Compound	Symmetry	System	Theory	Remark	Result	observed
tetragonal Pb<sub>2</sub>LaNbO<sub>6</sub>	P4/mmm, tetragonal	-	MACE-MPA-0 (machine-learned potential)	-	frequency of the lowest Γ-point optical mode (negative values denote imaginary frequencies) -314.9 cm-1	-
cubic V<sub>6</sub>Co<sub>8</sub>Ni<sub>8</sub>Ge<sub>7</sub>	Fm-3m, cubic	-	PBE	-	mean atomic volume 12 Å3/atom	-
orthorhombic PbTiGe<sub>2</sub>	Pmm2, orthorhombic	lattice fixed to that of PbSiGe<sub>2</sub>	PBEsol	-	average nearest-neighbour interatomic distance 2.506 Å; average nearest-neighbor distance at the 4-coordinate Ti site 2.578 Å	-
trigonal B<sub>4</sub>N<sub>3</sub>P	P3m1, trigonal	-	PBE	-	theoretical energy gap 0.0 eV	-
rock-salt silver(I) chloride	-	-1% biaxial strain parallel to (111)	PBE	-	mean atomic volume 22 Å3/atom	unstrained AgCl (Fm-3m): volume = 21.33 Å³/atom (diffraction)
K3Na2Cl5	Immm	-	PBEsol	-	theoretical direct gap E<sub>g</sub>,dir 4.970 eV	-
In3GaO6	R3	+1.6% biaxial strain in the (10-10) plane, other dimensions held	PBEsol	-	strain energy per atom 6.393 meV/atom; mean in-plane stress (negative in compression) 5.632 GPa	-
TiMo2NiGe8	Pm	-1% biaxial strain in the (010) plane	PBE	-	average DOS within approximately ±0.4 eV of the Fermi level 0.359 states/eV per atom; strain energy per atom 2.617 meV/atom; mean in-plane stress (negative in compression) -2.438 GPa	-
rhombohedral CdCoO<sub>2</sub>	R-3m, rhombohedral	-	LDA (VWN)	-	mean Fermi velocity ⟨v<sub>F</sub>⟩ 1.022 10⁵ m/s; spin polarization near the Fermi level -97.68 %; maximum spin magnetic moment on a single atom 2.546 μ_B	-
cubic ordered Sn<sub>0.25</sub>Si<sub>0.75</sub>C	P-43m, cubic	-0.5% biaxial strain parallel to (111)	mBJ+SOC	-	directional harmonic mean hole mass ⟨1/m<sub>h</sub>*⟩⁻¹ 0.683 m_e	-
CaC2-II	C2/c	-	WC	doubtful: it includes the strain energy of another functional's geometry	structural energy difference relative to the I4/mmm form -1.68 meV/atom	-
tetragonal CrVO<sub>4</sub> (chromium orthovanadate)	P-42<sub>1</sub>m, tetragonal	-	r2SCAN	-	maximum spin magnetic moment on a single atom 2.614 μ_B	CrVO4 (Cmcm): ordered moment = 2.1 μB (for Cr, 4.2 K)
orthorhombic ordered CuIn<sub>0.5</sub>Al<sub>0.5</sub>O<sub>2</sub>	Imm2, orthorhombic	-3% biaxial strain parallel to (100)	PBEsol	-	longest In bond length in the first coordination shell 2.141 Å; out-of-plane strain ε<sub>⊥</sub> for the (100) orientation 2.976 %	-
monoclinic ordered In<sub>0.5</sub>Ga<sub>1.5</sub>O<sub>3</sub>	Cm, monoclinic	[010] axis strained uniaxially by +0.75%	PBE	-	strain energy per atom 0.408 meV/atom; axial stress under uniaxial loading (tensile positive) 1.651 GPa	-
L12 NbCo<sub>3</sub>	Pm-3m, cubic	-	PBE	-	incompressibility 243 GPa	-
triclinic ordered Be<sub>5</sub>Zn<sub>0.5</sub>Cd<sub>0.5</sub>O<sub>6</sub>	P1, triclinic	+1% biaxial strain parallel to (010)	HSE06@PBE	-	theoretical direct gap E<sub>g</sub>,dir 4.915 eV	-
tetragonal NiCu<sub>2</sub>AuSn<sub>2</sub>	I4mm, tetragonal	lattice fixed to that of AgCu<sub>2</sub>AuSn<sub>2</sub>	PBE	-	average DOS within approximately ±0.2 eV of the Fermi level 0.514 states/eV per atom	-
Sn4Ge9C3	P3m1	-	PET-OMAD-S (machine-learned potential)	-	frequency of the lowest Γ-point optical mode (negative values denote imaginary frequencies) 26.60 cm-1	-
monoclinic HfZrSi<sub>3</sub>	Cc, monoclinic	-1.2% biaxial strain parallel to (001)	PET-OMat-S (machine-learned potential)	-	mean atomic volume 16 Å3/atom	-
trigonal Ba<sub>3</sub>SrTa<sub>2</sub>O<sub>9</sub>	P-3m1, trigonal	-	AM05	-	theoretical direct gap E<sub>g</sub>,dir 3.527 eV	-
tetragonal FeCo<sub>2</sub>Ni	P4/mmm, tetragonal	-	PET-OMat-S (machine-learned potential)	-	incompressibility 174 GPa	-
orthorhombic CoNi<sub>4</sub>Si<sub>10</sub>	Immm, orthorhombic	-	PBE	-	mean atomic volume 13 Å3/atom	-
trigonal Sn<sub>2</sub>Si<sub>6</sub>C<sub>7</sub>Ge	P3m1, trigonal	-3% biaxial strain parallel to (0001)	PBEsol	-	out-of-plane strain ε<sub>⊥</sub> for the (0001) orientation 7.537 %	-
B1 indium(III) nitride	-	-	PBE	-	density 8.260 g/cm^3; average nearest-neighbour interatomic distance 2.348 Å; a 4.697 Å; average nearest-neighbor distance at the 6-coordinate In site 2.348 Å	InN (wurtzite, P63mc): density = 6810 kg/m³ (300 K)
PtCo5Pd2	P3m1	-	r2SCAN	-	average DOS within approximately ±0.2 eV of the Fermi level 0.780 states/eV per atom; spin polarization near the Fermi level -57.28 %; maximum spin magnetic moment on a single atom 2.042 μ_B	-
rhombohedral ordered Sn<sub>0.125</sub>Ge<sub>0.625</sub>Si<sub>0.25</sub>	R3m, rhombohedral	external pressure of 1.5 GPa	PBE	-	ΔV/V<sub>0</sub> -2.334 %	-
brownmillerite barium indium oxide	-	-	r2SCAN	doubtful: it includes the strain energy of another functional's geometry	E<sub>form</sub> -2.4 eV atom⁻¹	-
trigonal SnPbSi	P3m1, trigonal	-	PBEsol	-	mean atomic volume 31 Å3/atom	-
monoclinic Fe<sub>2</sub>CoNiB<sub>4</sub>	Pm, monoclinic	sheared by +3.6% between the [100] and [010] axes	PET-OMat-S (machine-learned potential)	-	strain energy per atom 6.020 meV/atom; shear stress component 6.724 GPa	-
tetragonal PrNi<sub>2</sub>B<sub>2</sub>C	I4/mmm, tetragonal	+1.2% biaxial strain parallel to (110)	SevenNet-0 (machine-learned potential)	-	strain energy per atom 3.133 meV/atom; mean in-plane stress (negative in compression) 3.600 GPa	-
orthorhombic KLaTi<sub>2</sub>O<sub>6</sub>	Amm2, orthorhombic	[001] axis strained uniaxially by +2%	HSE06	-	theoretical direct gap E<sub>g</sub>,dir 4.207 eV	-
Si6CGe5	P3m1	+3% biaxial strain in the (0001) plane	PBEsol	-	mean atomic volume 21 Å3/atom	-